DFT results

* cubic Sr2ZrSnO6 (space group Fm-3m): DFT-PBEsol mean atomic volume 13.7 Å3/atom
* cubic KF (space group Fm-3m), under biaxial strain of +3.6% in the (111) plane: PBE+D3(BJ) mean atomic volume 19.7 Å3/atom; vs expt.: unstrained KF (Fm-3m): volume = 19.11 Å³/atom (diffraction)
* CsAgO (space group I4/mmm), started as I4/m: DFT (LDA) mean atomic volume 25.2 Å3/atom; vs expt.: volume = 26.96 Å³/atom (diffraction)
* monoclinic Sn4Se3S5 (space group Cm): PBE+D3(BJ) mean atomic volume 23.7 Å3/atom
* orthorhombic WMoP2I2 (space group Pmc21), under uniaxial strain of -1% in the [001] direction: r2SCAN+D3(BJ) mean atomic volume 22.4 Å3/atom
* monoclinic HfTiO4 (space group C2/m): DFT-PBE mean atomic volume 13.4 Å3/atom
* monoclinic Co3Ni5Si8 (space group Pm), under uniaxial strain of -2% in the [001] direction: DFT-PBE mean atomic volume 12.0 Å3/atom
* cubic Al3GaN4 (space group Pm-3m), under biaxial strain of +2.25% in the (001) plane: DFT-PBE mean atomic volume 9.0 Å3/atom
* tetragonal CaMg2 (space group I4/mmm): DFT-PBEsol mean atomic volume 27.5 Å3/atom; vs expt.: CaMg2 (P63/mmc): volume = 28.62 Å³/atom (diffraction)
* FeNiGe2 (space group Pmc21), -0.75% biaxial strain in the (001) plane: PET-OMat-S (machine-learned potential) mean atomic volume 13.3 Å3/atom
* TaWS2Te2 (space group Cm), +2% uniaxial strain along [010]: r2SCAN+D3(BJ) mean atomic volume 22.3 Å3/atom
* rhombohedral Nb8C5 (space group R-3m): DFT-PBE mean atomic volume 13.4 Å3/atom